[GGA-PBEsol] Cs2GeH6O6 (R-3, No. 148) (remark: without LO-TO splitting): maximum zone-center phonon frequency (no LO-TO splitting) = 3527 cm^-1
[DD-r2SCANH] GaInS3 (Cmc21, No. 36): calculated energy gap = 3.3 eV; vs experimental value: GaInS3 (P61): band gap = 2.73 eV (imaging spectroscopic ellipsometry)
[optB86b-vdW] MnPbPd2 (Fm-3m, No. 225) (remark: without LO-TO splitting): maximum zone-center phonon frequency (no LO-TO splitting) = 159 cm^-1
[M11] Al2GaN3 (Imm2, No. 44): calculated Eg (direct) = 9.977 eV; vs experimental value: Al2GaN3 (alloy, P63mc): band gap = 4.87 eV (film, optical transmittance and reflectance)
[GGA-PBEsol] NiSi2 (Fm-3m, No. 225), -0.75% biaxial strain in the (110) plane: electron-phonon resistivity at 300 K = 11 μΩ cm; vs experimental value: unstrained NiSi2 (Fm-3m): resistivity = 50 μΩ cm (approximate)
[GGA-PBEsol] BaBiCdH (P3m1, No. 156): calculated Eg (direct) = 0.449 eV
[MACE-MPA-0 (machine-learned potential)] B6Mo2Ta3W (C2, No. 5) (remark: without LO-TO splitting): maximum zone-center phonon frequency (no LO-TO splitting) = 633 cm^-1
[HSE] Li2Nb2SSe3 (P3m1, No. 156), +3% uniaxial strain along [11-20], other dimensions held (remark: without LO-TO splitting): maximum zone-center phonon frequency (no LO-TO splitting) = 410 cm^-1